Computed values

At the GGA-PBEsol level, trigonal Hf6N2O (P-31m, No. 162) shows a C33 of 343.5 GPa, a C44 of 106.4 GPa, an isotropic Poisson ratio (VRH) of 0.257, a polycrystalline P-wave velocity of 4.962 km s⁻¹, an aggregate shear-wave velocity VS of 2.838 km s⁻¹ and a Debye temperature (elastic) of 380.9 K. At the PBEsol+D3(BJ) level, monoclinic Sn3S4Se2 (C2/m, No. 12) (remark: doubtful: it includes the strain energy of another functional's geometry) shows a ΔEf of -0.49 eV/atom. At the SevenNet-l3i5 (machine-learned potential) level, orthorhombic Ca2ZnNi2 (Immm, No. 71) (+0.8% biaxial strain in the (100) plane) shows a mean atomic volume of 19.4 Å^3/atom. According to r²SCAN, orthorhombic CsS (Immm, No. 71) has a mean atomic volume of 43.1 Å^3/atom. Measurements on it find a volume of 43.97 Å³/atom (diffraction). According to r²SCAN, trigonal RhCuAl (P-3m1, No. 164) has a ρ × λ parallel to the c axis of 11.04 10⁻¹⁶ Ω m². According to DFT-LDA, tetragonal BaRhCoP2 (I-4m2, No. 119) has an electronic DOS in a window of about ±0.2 eV centered on the Fermi energy of 0.770 states/eV per atom. At the r²SCAN level, cubic IrRhCdAl (F-43m, No. 216) shows a mean atomic volume of 14.9 Å^3/atom. At the HSE level, Ge3O4 (P21/c) shows a calculated band-gap energy of 3.24 eV. According to GGA-PBEsol, cubic SrLaAgCu (F-43m, No. 216) has an electronic DOS in a window of about ±0.2 eV centered on the Fermi energy of 0.761 states/eV per atom, an average vF of 4.101 10⁵ m/s, a GH of 21.15 GPa, a Young's modulus (Voigt–Reuss–Hill average) of 55.33 GPa, a C11 of 73.45 GPa and a C12 of 35.33 GPa. According to r2SCAN+SOC, monoclinic Ga3AlAsSb3 (Cm, No. 8) (remark: doubtful: it includes the strain energy of another functional's geometry) has a ΔEf of -0.28 eV/atom. At the Stillinger-Weber (force field) level, trigonal HgZn2SSe2 (P3m1, No. 156) shows a GH of 26.58 GPa, a Young's modulus (Voigt–Reuss–Hill average) of 70.54 GPa, a C11 of 99.82 GPa, a C12 of 48.60 GPa, a C13 of 48.99 GPa and a C33 of 119.9 GPa. At the r²SCAN level, HfFeIrIn (F-43m) (+2.4% biaxial strain in the (110) plane, other dimensions held) (remark: without LO-TO splitting) shows a maximum zone-center phonon frequency (no LO-TO splitting) of 209 cm-1. According to GFN1-xTB (tight binding), monoclinic GaAl4BAs6 (Cm, No. 8) (remark: without LO-TO splitting) has a maximum zone-center phonon frequency (no LO-TO splitting) of 536 cm-1. According to M06-SX, orthorhombic LaRu2RhB2 (Cmmm, No. 65) has a calculated band-gap energy of 0.00 eV. According to EV93, SrCaMgPAs (Cmc21) has an average high-frequency dielectric constant of 7.757 and a polarization-averaged long-wavelength refractive index of 2.785. At the GGA-PBEsol level, trigonal Zr2CN4 (P-3m1, No. 164) shows a polarization-averaged long-wavelength refractive index of 2.655 and a Δn (ne − no) of 0.294. According to r²SCAN, YGa (Cmcm) has a mean atomic volume of 23.9 Å^3/atom. In the lab, it shows a volume of 23.79 Å³/atom (diffraction). According to EAM (force field), tetragonal MoPt2Ag (P4/mmm, No. 123) has a mean atomic volume of 15.7 Å^3/atom. According to HSE, rhombohedral Pb3Ta2O8 (R-3m, No. 166) has a calculated band-gap energy of 4.15 eV. According to TPSS, orthorhombic TiTaMoAl (Cmm2, No. 35) has an electronic DOS in a window of about ±0.4 eV centered on the Fermi energy of 0.566 states/eV per atom. According to r²SCAN, monoclinic Na2ScSbS4 (P2/m, No. 10) has a crystallographic density Dx of 3.296 g/cm3, a mean nearest-neighbor separation of 2.701 Å, a lattice parameter a of 6.762 Å, a lattice parameter b of 3.856 Å, a lattice constant c of 6.948 Å and a β (conventional cell) of 108.5 degrees. At the DD-RSH-CAM level, Na2CdI4 (Cmmm) shows a calculated band-gap energy of 4.67 eV. At the MS0 level, KLiBe2P2 (P-3m1) shows a ΔEf of -0.61 eV/atom. At the GGA-PBEsol level, rhombohedral Hf2RhAl3 (R-3m, No. 166) shows a ΔEf of -0.67 eV/atom. According to MN12-SX, HgTe (F-43m) (-4.5% biaxial strain in the (001) plane) has a calculated band-gap energy of 0.00 eV. In the lab, unstrained HgTe (zincblende, F-43m) shows a band gap of 0.0 eV (298 K, zero-gap, direct). At the PBEsol+D3 level, monoclinic BiPTe2I2 (Pm, No. 6) shows a ΔEf of -0.30 eV/atom. At the B3PW91 level, trigonal Al2BAs3 (P3m1, No. 156) (+1% biaxial strain in the (0001) plane) shows a calculated lowest direct bandgap of 1.537 eV. At the r2SCAN+SOC level, Ti6Al2C (P-62m) shows a mean atomic volume of 15.0 Å^3/atom. At the HSE level, In3AsS2 (Immm) (on the lattice of Sc3AsS2) shows a lowest zone-center optical phonon frequency (negative if imaginary) of 74.23 cm-1. According to r²SCAN, tetragonal Ca8Zn3Ag (P422, No. 89) (remark: doubtful: the k-mesh, or the interpolation on it, may be too coarse) has a lattice parameter a of 7.456 Å and a lattice constant c of 6.694 Å. According to PET-OMAD-S (machine-learned potential), AuBr3 (R-3m) (remark: without LO-TO splitting) has a maximum zone-center phonon frequency (no LO-TO splitting) of 160 cm-1. According to r²SCAN, orthorhombic Ir2PtCuAl4 (C222, No. 21) has a ΔEf of -0.85 eV/atom.